Simulation summary

Q: What does mBJ give for β-tridymite SiO2 (space group P63/mmc)?
A: The calculated smallest direct gap is 8.846 eV.
As measured, SiO2 (P42/mnm) has an optical gap of 8.75 eV (single crystal, 290 K, optical absorption threshold).

Task: estimate the GGA-PBE result for SrAg₄CdO₄ (space group C2).
Answer: directional harmonic mean hole mass ⟨1/mh*⟩⁻¹ 1.468 m₀

Q: What does optB88-vdW give for WSe2 (space group P63/mmc) (on the lattice of WS2)?
A: The calculated smallest direct gap is 1.557 eV.
In experiments on unstrained WSe2 (P63/mmc), the smallest direct gap is 1.69 eV (0 K, reflectance of the A exciton).

Task: estimate the rev-vdW-DF2 result for a two-dimensional crystal of GeSSe (remark: doubtful).
Answer: IP 6.33 eV

Task: estimate the GGA-PBEsol result for Pb3ZnSnS5 (space group I4mm).
Answer: density 6.684 g/cm3, average distance from each atom to its closest neighbor 2.586 Å, lattice parameter a 4.106 Å, unit-cell parameter c 28.47 Å and average nearest-neighbor distance at the 2-coordinate Zn site 2.324 Å

Q: What does GGA-PBEsol give for MgInAlO₄ (space group R3m) (uniaxial strain ε = +2.4% along [0001])?
A: The V/N is 11.3 Å3/atom.

Task: estimate the DFT-LDA result for Hg₇S₆Se (space group R3m).
Answer: calculated bandgap energy 0.00 eV

Q: What does GGA-PBE give for ZnSnSe₂ (space group Pm) (remark: doubtful)?
A: The directional harmonic mean hole mass ⟨1/mh*⟩⁻¹ is 0.637 m₀.